Hg4TaCl6 (space group C2/m) / r²SCAN+rVV10 / least plasma energy over polarisations: 0.46 eV / share of sunlight that a flat surface absorbs: 46 % / plasmonic quality −ε1/ε2 at 633 nm: 0.61 / reflectance at 633 nm: 57 % / transmittance of daylight through a film 10 nm thick: 85 % / contrast of the reflectance between polarisations at 633 nm: 56 points
LuHS (space group P4/nmm) / r²SCAN+D4, averaged at 300 K / mean hole mass: 0.80 mₑ
GeBr2 (space group P-3m1) / r²SCAN, of the electrons alone, at long wavelengths / birefringence: 0.469 / refractive index: 2.369
CuNa2SbCl6 (space group R3, #146) / r²SCAN+rVV10 / net magnetic moment: 0.00 μB/atom
ordered Na0.5Li0.5In (space group F-43m, #216) / PBE / density: 4.63 g/cm³ / energy above competing phases: 31 meV/atom / cohesive energy: 2.02 eV/atom / states at Fermi level: 0.22 per eV per atom
BeOsGe (space group I4mm, #107) / a learned potential, which relaxed it where DFT didn't / volume, as a learned potential alone relaxes it: 12.01 Å³ per atom / formation energy, as a learned potential alone relaxes it: -0.204 eV per atom / energy above rivals, as a learned potential alone relaxes it: -14 meV per atom
antimony sulfoiodide (space group P3m1, #156) / G0W0 with spin-orbit coupling / calculated band gap: 1.62 eV; vs experiment: SbSI (Pnma): band gap = 1.9 eV (powder, room-temperature diffuse reflectance)
Li2NiSb (space group F-43m) / r2SCAN / volume: 14.2 Å³/atom
TiHfBa2O6 (space group Amm2, #38) / r2SCAN (remark: without LO-TO splitting) / highest zone-center phonon frequency: 715 cm-1
CaIrIn5 (space group P4/mmm) / PBEsol / logarithmic mean energy of the phonons that couple: 9.2 meV / product of λ and the phonons' mean square energy: 52 meV²
Sn2O3 (space group R3m) / r2SCAN / volume: 13.9 Å³/atom
gallium arsenate (space group I-4, #82) / HSE06 / calculated least direct gap: 6.03 eV